Computed values

When Fe2CoNiGe8 [Immm] is calculated with DFT-PBEsol, the maximum first-shell bond length around nickel is 2.332 Å.
When NbPtS2TeSe [P1] (P1 ordering, 80% unlike pairs) is calculated with HSE06+D3(BJ), the calculated band gap is 0.0 eV.
We ran WC on SrPtPb [P63/mmc] (remark: doubtful: it includes the strain energy of another functional's geometry) and found that its formation energy from the elements is -0.6 eV/atom.
We ran DFT-HSE06 on SrIn2CdCl6 [R3] and found that its volume is 31 Å3/atom.
We ran DFT-HSE06 on NbRhPtPd [P4mm] (constrained to the CrRhPtPd lattice) and found that its density of states within about 0.4 eV of the Fermi energy is 0.542 states/eV per atom.
When Hf4N2AsS [P-6m2] (on the lattice of Hf4C2AsS) is calculated with DFT-PBEsol, the calculated band gap is 0.0 eV.
We ran DFT-PBEsol on Mg2SiSe4 [Fd-3m] and found that its ρ is 4.239 g/cm3, its mean nearest-neighbor separation is 2.421 Å, its cell length a is 10.72 Å and its average nearest-neighbor distance at the 6-coordinate Mg site is 2.681 Å.
We ran DFT (LDA) on an isolated sheet of ScAlCl6 (+3% equibiaxial in-plane strain) (remark: doubtful) and found that its harmonic mean of the directional hole effective masses is 2.367 m₀.
When MoW3NiSi7 [Pmm2] is calculated with DFT-r2SCAN, the density of states within about 0.4 eV of the Fermi energy is 0.503 states/eV per atom.
When CrBrI2 [Amm2] is calculated with PBEsol+SOC (remark: not the ground state), the maximum atom-resolved spin moment is 2.987 μ_B and the maximum absolute local orbital moment is 0.060 μ_B.
When Nb2Cu [P63/mmc] (at 10 GPa) is calculated with mBEEF, the density of states within about 0.2 eV of the Fermi energy is 0.817 states/eV per atom.
When CoIn2 [Fddd] is calculated with DFT-PBEsol, the formation energy from the elements is 0.0 eV/atom.
When Li2BeSiTe4 [Ama2] is calculated with SevenNet-0 (machine-learned potential), the transverse sound velocity v_t of the polycrystalline aggregate is 1.410 km s⁻¹ and the Debye temperature derived from elastic moduli is 156.4 K.
When Cd4SSe2Te [I-42m] is calculated with DFT-r2SCAN (remark: without LO-TO splitting), the ω_max(Γ) is 263 1/cm.
We ran mTASK on Ba2IrAu [R3m] (remark: doubtful: the average over energy may be far from the value at the Fermi level itself, and can even change the other way) and found that its density of states within about 0.2 eV of the Fermi energy is 0.557 states/eV per atom.
When Cs2CuTlF6 [Fm-3m] is calculated with DFT-PBEsol (remark: doubtful), the volume is 17 Å3/atom.
We ran DFT-PBEsol on LaIr2Sn2 [I4/mmm] and found that its stiffness matrix element C33 is 196.5 GPa, its stiffness matrix element C44 is 57.71 GPa, its polycrystalline Poisson's ratio ν (Hill average) is 0.311, its polycrystalline longitudinal sound velocity is 4.116 km s⁻¹, its transverse sound velocity v_t of the polycrystalline aggregate is 2.155 km s⁻¹ and its Debye temperature derived from elastic moduli is 257.8 K.
We ran r²SCAN+D3(BJ) on ZrSe3 [P21/m] and found that its volume is 24 Å3/atom. Experiment gives it a volume of 23.89 Å³/atom (diffraction).
We ran rVV10 on USSe [Pnma] ([100] axis strained uniaxially by +0.5%) and found that its volume is 23 Å3/atom.
When CuAu-ordered CuInS2 ([110] axis strained uniaxially by -1%) is calculated with DFT-r2SCAN, the volume is 21 Å3/atom. Measurements on unstrained CuInS2 (I-42d) find a volume of 21.20 Å³/atom (diffraction).
We ran PET-OMAD-S (machine-learned potential) on 75R-SiC [R3m] and found that its volume is 10 Å3/atom. When SiC (R3m) is measured, the volume is 10.34 Å³/atom (diffraction).
When CdGa2SiAs4 [I-42m] is calculated with DFT-PBEsol (remark: without LO-TO splitting), the ω_max(Γ) is 385 1/cm.
We ran DFT (LDA) on ScMnAsO [P4/nmm] (↑↑↓↓ spin order) and found that its calculated band gap is 0.0 eV.
We ran SevenNet-0 (machine-learned potential) on V4Mo3Mn [P4/mmm] and found that its frequency of the lowest Γ-point optical mode (negative values denote imaginary frequencies) is 39.54 1/cm.